{"formula": "Au₄Sn₂BiSb", "sg": "Cccm, no. 66", "xc": "PBEsol", "volume [Å³ per atom]": 23}
{"formula": "HfZr3O8", "sg": "P1", "xc": "r²SCAN", "volume [Å³ per atom]": 11}
{"formula": "Pt2Al3", "sg": "P63/mmc", "xc": "r2SCAN-L", "volume [Å³ per atom]": 17}
{"formula": "GdCuO₂", "sg": "P6₃/mmc, no. 194", "xc": "SevenNet-l3i5 (machine-learned potential)", "volume [Å³ per atom]": 16}
{"formula": "SrGaBO₄", "sg": "Pnma, no. 62", "observed": "SrGaBO4 (Pccn): volume = 14.18 Å³/atom (diffraction)", "xc": "r²SCAN", "volume [Å³ per atom]": 12}
{"formula": "NdAlSi₂", "sg": "P3̄m1, no. 164", "case": "(0001) biaxial strain, ε = +1.6%", "xc": "GAM", "volume [Å³ per atom]": 21}
{"formula": "AgHg2InSe4", "sg": "P1", "xc": "PET-MAD-S 1.6 (machine-learned potential)", "volume [Å³ per atom]": 29}
{"formula": "CoTa", "sg": "Pm-3m", "xc": "PET-OMat-S (machine-learned potential)", "remark": "not the ground state", "volume [Å³ per atom]": 15}
{"formula": "TaMo3Ru10Co2", "sg": "I4/mmm", "case": "at 2.5 GPa", "xc": "r²SCAN", "volume [Å³ per atom]": 14}
{"formula": "Ga₅Al₃As₈", "sg": "R3m, no. 160", "case": "R3m site ordering, fraction of unlike pairs = 38%", "xc": "SevenNet-l3i5 (machine-learned potential)", "volume [Å³ per atom]": 24}
{"formula": "Ba₂Ag₂Pd₂Sb₃", "sg": "I4̄m2, no. 119", "xc": "OFR2", "volume [Å³ per atom]": 27}
{"formula": "dicobalt nitride", "sg": "Pnnm, no. 58", "observed": "volume = 9.52 Å³/atom (diffraction)", "xc": "MS0", "remark": "doubtful: it relaxed to a cell whose proportions differ from the given one's by over 8%", "volume [Å³ per atom]": 9}
{"formula": "Zn7HgSe7Te", "sg": "P3m1", "case": "+1% uniaxial strain along [0001]", "xc": "PBEsol", "volume [Å³ per atom]": 24}
{"formula": "Mn₂NiPd", "sg": "P4/nmm, no. 129", "xc": "PBEsol", "remark": "not the ground state", "volume [Å³ per atom]": 13}
{"formula": "Zr₂Mo₂CrC₅", "sg": "R3m, no. 160", "xc": "r²SCAN", "volume [Å³ per atom]": 11}
{"formula": "In₄Al₃PAs₆", "sg": "R3m, no. 160", "xc": "SevenNet-0 (machine-learned potential)", "volume [Å³ per atom]": 26}
{"formula": "germanium carbide", "sg": "Imm2, no. 44", "xc": "r2SCAN+rVV10", "volume [Å³ per atom]": 16}
{"formula": "LiScTi₂O₆", "sg": "R3, no. 146", "xc": "HSE06", "volume [Å³ per atom]": 10}
{"formula": "post-perovskite MgGeO3", "sg": "Cmcm", "case": "+2% biaxial strain in the (100) plane", "observed": "unstrained MgGeO3 (C2/c): volume = 10.88 Å³/atom (293 K, diffraction)", "xc": "PBEsol", "volume [Å³ per atom]": 10}
{"formula": "MgAg2SiOSe3", "sg": "Cm", "xc": "OFR2", "volume [Å³ per atom]": 21}
{"formula": "MgLuNi4", "sg": "F-43m", "xc": "r²SCAN", "volume [Å³ per atom]": 14}
{"formula": "MgLi2SnS4", "sg": "I-42m", "xc": "r²SCAN", "volume [Å³ per atom]": 22}
{"formula": "Ti₄AgAl₅", "sg": "P4/mmm, no. 123", "case": "+2.4% uniaxial deformation along [001]", "xc": "PBEsol", "volume [Å³ per atom]": 16}
{"formula": "gurimite (barium orthovanadate)", "case": "(0001) biaxial strain, ε = -1%", "observed": "unstrained Ba3V2O8 (R-3m): volume = 15.70 Å³/atom (diffraction)", "xc": "PBEsol", "volume [Å³ per atom]": 15}